First-principles data

hybrid DFT (HSE06) run on GaAl6NP6 (No. 8), substitutional Si on the P site (Si_P) (site 5 of 6), 1 out of 18 finished: calculated widest gap near the Fermi level = 0.862 eV, calculated gap between filled and empty levels = 0.000 eV
PBEsol+D3 run on Ca2AlSi(010) slab (No. 38), 19.9 Å slab (remark: doubtful: it includes the strain energy of another functional's geometry) finished: surface energy = 1.09 J/m²
DFT (r2SCAN) run on Ra2YOsO6 (No. 139), neutral Ra vacancy (V_Ra), vs. pure elements, 40 atoms/cell (remark: not the ground state; doubtful) finished: formation energy = 6.38 eV
hybrid DFT (HSE06) run on Y4Ag (No. 87), neutral native Ag interstitial (Ag_i), Ag-rich case, periodic cell with 25 atoms (remark: doubtful: it includes the strain energy of another functional's geometry) finished: formation energy = 0.88 eV
DFT (r2SCAN) run on TiVMoCo (No. 216), neutral Co antisite on the Mo site (Co_Mo), vs. pure elements, 32 atoms/cell finished: formation energy = -0.48 eV
DFT (r2SCAN) run on Si6C5Ge (No. 21), neutral Si antisite on the Ge site (Si_Ge), 48 atoms per supercell finished: mean outward shift of the defect site's first shell of neighbours = -0.016 Å, largest shift of a host atom = 0.017 Å
DFT (PBEsol) run on La3GeN (P4/mbm) finished: lowest optical phonon at the zone centre (negative if imaginary) = 39.26 cm⁻¹
DFT (PBEsol) run on HfIrSn (No. 216) (remark: without LO-TO splitting) finished: highest zone-center phonon frequency = 158 cm⁻¹
GAM run on Y3PtPd2In3 (P-62m) finished: calculated band gap = 0.00 eV
sX-LDA run on CdHgZn2S4 (No. 6), neutral Zn antisite on the Cd site (Zn_Cd), 32 atoms per supercell finished: calculated widest gap near the Fermi level = 1.578 eV, calculated gap between filled and empty levels = 1.578 eV
DFT (r2SCAN) run on Ta3Ni2 (No. 139), neutral Ta antisite on the Ni site (Ta_Ni), Ta-rich case, periodic cell with 25 atoms finished: formation energy = 1.22 eV
DFT (r2SCAN) run on KAgRuF6 (No. 149) (remark: doubtful: the cell's symmetry or starting geometry may have kept it from a lower structure) finished: largest spin moment on one atom = 1.343 μB
PET-OMAD-S (machine-learned potential) run on Cu3SbSe4 (I-42m) finished: formation energy = -0.16 eV per atom [experiment: formation enthalpy = -178.6 kJ/mol (powder, 298 K, EMF)]
HSE12 run on MnBiSe2Br, slab model of the (001) surface, roughly 13 Å in thickness, outermost Bi sites occupied by In finished: largest spin moment on one atom = 4.476 μB
DFT (PBEsol) run on Mn2FePtPd8 (No. 8) finished: volume = 14.2 Å³ per atom
DFT (PBEsol) run on Rb2PbSnF6 (No. 146), substitutional S on the F site (S_F) (next to 1 Sn), 1 out of 24 (remark: doubtful) finished: substitution energy = 3.51 eV